First-principles data

| compound | space group | case | functional | remark | result | expt. |
|---|---|---|---|---|---|---|
| Al15Mg2La2 (01-15) | R-3m, No. 166 | - | DFT-r2SCAN | - | surface energy per unit area 0.88 J/m² | - |
| FeCuAg2O4 | P2/m, No. 10 | temperature: 300, grain: 1 | Boltzmann equation in r2SCAN+U | without scattering by spins | r2SCAN+U BTE lattice thermal conductivity κ_lat at 300 K, averaged over x, y and z 21.76 W/mK; smallest principal value of the lattice thermal conductivity tensor at 300 K from the Boltzmann transport equation with r²SCAN+U 17.11 W/mK; ratio of κ_ph along the most conductive direction to that along the least conductive (300 K, Boltzmann equation, r²SCAN+U) 1.78; mean phonon thermal conductivity κ_ph at 300 K and 1 nm grain size from the Boltzmann transport equation with r2SCAN+U force constants 1.37 W/mK | - |
| CuHf2Si4 (171) | Cmcm, No. 63 | - | r2SCAN+rVV10 | - | surface energy per unit area 2.02 J/m² | - |
| stannous thiocyanate (Sn(SCN)2) | P-1, No. 2 | - | HSE06 with spin-orbit coupling where it matters, averaged at 300 K | - | average hole effective mass (HSE06) 0.99 m0 | - |
| Zn2CdMgTe4 | I-4, No. 82 | - | DFT-HSE06 | - | magnetic moment 0.00 μB per atom | - |
| 10H-SiC | P3m1 | - | DFT-r2SCAN | - | volume 10.3 A^3/atom | volume 10.34 Å³/atom (diffraction) |
| ordered MgSe0.5S0.5 | R-3m, No. 166 | - | r2SCAN+rVV10 | - | ΔH_f -1.57 eV/atom | - |
| pyrochlore lanthanum stannate | - | temperature: 300 | DFT-r2SCAN | - | lattice contribution to the thermal conductivity at 300 K, maximized over direction (Boltzmann equation, r2SCAN functional) 7.36 W/mK; average lattice thermal conductivity κ_L at 300 K without isotope scattering (Boltzmann transport equation, r2SCAN) 7.39 W/mK; r2SCAN BTE 4ph share of heat-carrying phonon scattering at T = 300 K 6.2 %; phonon MFP at 50% of cumulative κ_L at 300 K from the Boltzmann transport equation with r2SCAN 104.9 nm; lattice thermal conductivity along the a axis at 300 K from the Boltzmann transport equation with r2SCAN 7.36 W/mK; phonon thermal conductivity along b at 300 K from r²SCAN Boltzmann transport calculations 7.36 W/mK | - |
| MgCu2SiS4 | I-42m, No. 121 | - | DFT-r2SCAN | - | lattice thermal conductivity along the a axis at 300 K from the Boltzmann transport equation with r2SCAN 6.32 W/mK; phonon thermal conductivity along b at 300 K from r²SCAN Boltzmann transport calculations 6.32 W/mK; lattice thermal conductivity along [001] at 300 K obtained by solving the BTE with r2SCAN force constants 5.05 W/mK; phonon MFP at 50% of cumulative κ_L at 300 K from the Boltzmann transport equation with r2SCAN 104.0 nm; average lattice thermal conductivity κ_L at 300 K without isotope scattering (Boltzmann transport equation, r2SCAN) 5.94 W/mK; r2SCAN BTE 4ph share of heat-carrying phonon scattering at T = 300 K 12.6 % | - |
| Ga2Ag2Te3S | C2, No. 5 | - | DFT-HSE06 | - | calculated band gap 1.44 eV | - |
| chalcopyrite BeSiP2 | - | - | DFT-r2SCAN | - | ε_elec from r2SCAN 8.68 | - |
| W2VC2 | R-3m, No. 166 | - | DFT-r2SCAN | - | magnetic moment 0.00 μB per atom | - |
| W2Bi3AsO12 | P1, No. 1 | - | strained cells' stresses (r2SCAN) | - | longitudinal elastic constant c_l (input to AMSET) 111 GPa | - |
| NiBiSe | P2_13, No. 198 | - | r2SCAN+rVV10 | - | calculated band gap 0.00 eV | - |
| SrLiSbS3 | P2_1/c, No. 14 | temperature: 300 | DFT-HSE06 | - | κ_L along the highest-κ_L direction (BTE, HSE06, 300 K) 1.41 W/mK; average isotopically pure lattice thermal conductivity at 300 K (BTE, HSE06) 1.22 W/mK; fraction of the scattering of heat-carrying phonons arising from four-phonon (4ph) processes in an HSE06 Boltzmann transport calculation at 300 K 6.8 %; phonon mean-free-path at a normalised accumulated thermal conductivity of 0.5 at 300 K (Peierls–Boltzmann equation, HSE06) 15.3 nm; lattice thermal conductivity along the a axis at 300 K from the Boltzmann transport equation with HSE06 1.41 W/mK; lattice thermal conductivity κ_b at 300 K from HSE06 BTE calculations 1.16 W/mK | - |
| hexagonal Mn5Si3 | P63/mcm | - | r2SCAN, by a search for non-collinear orders | - | total magnetic moment allowing for noncollinear order 14.02 μB per formula unit | - |
| Sc5AsS4 | Immm, No. 71 | - | DFT-r2SCAN | - | ρ_ph(300 K) along the most conductive axis 30.28 micro-ohm cm | - |
| Hf7Sr2O16 | R-3, No. 148 | - | DFT-HSE06 | - | volume 12.5 A^3/atom | - |
| YGd3O6 | Ia-3, No. 206 | - | r2SCAN, with HSE06's ε∞ | - | highest zone-centre vibrational frequency including the LO shift 600 cm^-1 | - |
| zinc blende boron arsenide | - | - | r2SCAN+rVV10 | - | bulk elastic modulus 143 GPa | bulk modulus 148 GPa (zinc blende) |
| bismuth orthoborate (BiBO3) | P2_1/c, No. 14 | - | Boltzmann equation in r2SCAN | - | relative coherence contribution to the lattice thermal conductivity at 300 K (BTE, r2SCAN) 17.93 %; max/min LTC anisotropy at 300 K (DFT-r2SCAN + BTE) 1.48; minimum principal component of κ_ph(300 K) from the BTE at the r²SCAN level 1.65 W/mK; mean phonon Γ/ω at 300 K (r2SCAN BTE) 3.39 %; r2SCAN direction-averaged lattice thermal conductivity κ_L at 300 K 2.06 W/mK | - |
| ZnTc2Zr3 | P-3m1, No. 164 | - | DFT-r2SCAN | - | ρ_calc 8.28 g/cm3; energy relative to competing phases 2 meV atom⁻¹; cohesive energy (E_coh) 5.60 eV/atom; DOS(E_F) 0.46 per eV per atom | - |
| Ga5Zr3 | Cmcm, No. 63 | - | revTPSS | - | volume 17.4 A^3/atom | - |
| WMg3N4 | Pmn2_1, No. 31 | - | DFT-r2SCAN | - | ΔH_f -1.08 eV/atom | - |
| FeCo6 | R-3 | - | r2SCAN, with independent particles | - | imaginary refractive index k of the film at 248 nm 2.40; film n at 248 nm 1.00 | - |
| La2N2S | C2/m, No. 12 | temperature: 300 | DFT-r2SCAN | - | lattice contribution to the thermal conductivity at 300 K, maximized over direction (Boltzmann equation, r2SCAN functional) 7.19 W/mK; average lattice thermal conductivity κ_L at 300 K without isotope scattering (Boltzmann transport equation, r2SCAN) 6.23 W/mK; r2SCAN BTE 4ph share of heat-carrying phonon scattering at T = 300 K 6.3 %; phonon MFP at 50% of cumulative κ_L at 300 K from the Boltzmann transport equation with r2SCAN 28.1 nm; lattice thermal conductivity along the a axis at 300 K from the Boltzmann transport equation with r2SCAN 7.14 W/mK; phonon thermal conductivity along b at 300 K from r²SCAN Boltzmann transport calculations 6.94 W/mK | - |
| In5IrSr | P4/mmm, No. 123 | - | DFT-r2SCAN | - | second-highest principal plasma energy divided by the highest 1; total solar absorptance of a smooth, flat surface 36 %; visible light transmission (VLT) at 10 nm film thickness 21 %; plasmonic FOM (−Re ε/Im ε) at 633 nm 0.32; reflectance R at λ = 633 nm 62 %; reflectance difference between polarizations at 633 nm 6 points | - |
| LiSbTeO6 | P-31c, No. 163 | - | DFT-r2SCAN | - | bulk elastic modulus 73 GPa | - |
| CrAl3Mg2S8 | R-3m, No. 166 | - | DFT-r2SCAN | - | bulk elastic modulus 88 GPa | - |
| AlNaSe2 | I4/mcm, No. 140 | - | DFT-r2SCAN | - | volume 23.0 A^3/atom | AlNaSe2 (C2/c): volume 24.88 Å³/atom (diffraction) |
| orthorhombic platinum silicide | Pnma, No. 62 | - | DFT-r2SCAN | - | volume 15.1 A^3/atom | volume 14.79 Å³/atom (diffraction) |
| ZnCd2MgO4 | Imma, No. 74 | - | AMSET without the carriers' screening of phonons (r2SCAN's bands fitted to HSE06's, with spin-orbit coupling) | - | fraction of hole scattering due to polar phonons in the pure crystal at 900 K 98 %; p-type power factor anisotropy at 900 K (AMSET, best-axis peak over worst-axis value at the same doping) 1.1; (S²σ)_max for hole doping along the highest-PF axis (AMSET, T = 900 K) 16.7 μW/(cm K²); AMSET electrical conductivity at 900 K for a hole concentration of 10¹⁹ cm⁻³ 3 S/cm; hole mobility at p = 10¹⁹ cm⁻³ and 900 K (AMSET) 2 cm² V⁻¹ s⁻¹ | - |